Calculated properties

We ran PBEsol on Pd₅Cd₂Tl in I4/mmm (compare: mixture) and found that its V_0 (PBEsol) is 16.29 Å3/atom and its E_f (PBEsol) is -0.328 eV/atom.
We ran PBEsol on L21 ScAu₂In (compare: mixture) and found that its V_0 (PBEsol) is 18.68 Å3/atom and its E_f (PBEsol) is -0.666 eV/atom. Experimentally, it has a volume of 18.73 Å³/atom (diffraction).
We ran PBEsol on Heusler MgPd₂Sb (compare: mixture) and found that its V_0 (PBEsol) is 16.80 Å3/atom and its E_f (PBEsol) is -0.613 eV/atom.
We ran PBEsol on TaV₂C in Cmcm (compare: mixture) and found that its V_0 (PBEsol) is 11.57 Å3/atom and its E_f (PBEsol) is -0.428 eV/atom.
When Hf2GeN in P63/mmc (compare: mixture) is calculated with PBEsol, the V_0 (PBEsol) is 14.90 Å3/atom and the E_f (PBEsol) is -1.234 eV/atom.
We ran PBEsol on NiSi₂ (nickel disilicide) in Fm-3m (compare: elements) and found that its V_0 (PBEsol) is 13.04 Å3/atom and its E_f (PBEsol) is -0.452 eV/atom. As measured, it has a volume of 13.17 Å³/atom (diffraction) and a formation enthalpy of -87.7 kJ/mol, or -0.303 eV/atom (thermochemical value of Oelsen and Samson-Himmelstjerna).
When C15 LaRu2 in Fd-3m (compare: mixture) is calculated with PBEsol, the V_0 (PBEsol) is 18.29 Å3/atom, the E_f (PBEsol) is -0.056 eV/atom and the maximum local magnetic moment (PBEsol) is 0.00 μB. In experiments on it, the volume is 19.10 Å³/atom (diffraction).
When Zr₆Si₂O₁₅ in Cm (compare: elements) is calculated with PBEsol, the V_0 (PBEsol) is 11.02 Å3/atom and the E_f (PBEsol) is -3.227 eV/atom.
We ran PBEsol on Sc₃V₂Si₃ in P6₃/mcm (compare: elements) and found that its V_0 (PBEsol) is 15.88 Å3/atom, its E_f (PBEsol) is -0.738 eV/atom and its maximum local magnetic moment (PBEsol) is 0.00 μB.
When Ni₃Ga₇ in Im-3m (compare: structure) is calculated with PBEsol, the V_0 (PBEsol) is 14.50 Å3/atom and the E_f (PBEsol) is -0.363 eV/atom.
When Li₂AuSb in F-43m (compare: elements) is calculated with PBEsol, the V_0 (PBEsol) is 17.23 Å3/atom and the E_f (PBEsol) is -0.552 eV/atom. When Li2AuSb (F-43m) is measured, the volume is 16.71 Å³/atom (diffraction).
When layered perovskite Sr2MoO4 in I4/mmm (compare: elements) is calculated with PBEsol, the V_0 (PBEsol) is 13.75 Å3/atom, the E_f (PBEsol) is -2.585 eV/atom and the maximum local magnetic moment (PBEsol) is 0.00 μB.
We ran PBEsol on Zr5Al2C3 in R-3m (compare: mixture) and found that its V_0 (PBEsol) is 16.18 Å3/atom and its E_f (PBEsol) is -0.764 eV/atom.
When defect pyrochlore PbTcO₃ (compare: mixture) is calculated with PBEsol, the V_0 (PBEsol) is 13.59 Å3/atom, the E_f (PBEsol) is -1.323 eV/atom and the maximum local magnetic moment (PBEsol) is 0.00 μB.
When Ag₁₇In₉ in Cm (compare: mixture) is calculated with PBEsol, the V_0 (PBEsol) is 18.48 Å3/atom and the E_f (PBEsol) is -0.069 eV/atom.
We ran PBEsol on Li₃BaAg in P2₁/m (compare: mixture) and found that its V_0 (PBEsol) is 26.18 Å3/atom, its E_f (PBEsol) is -0.072 eV/atom and its maximum local magnetic moment (PBEsol) is 0.00 μB.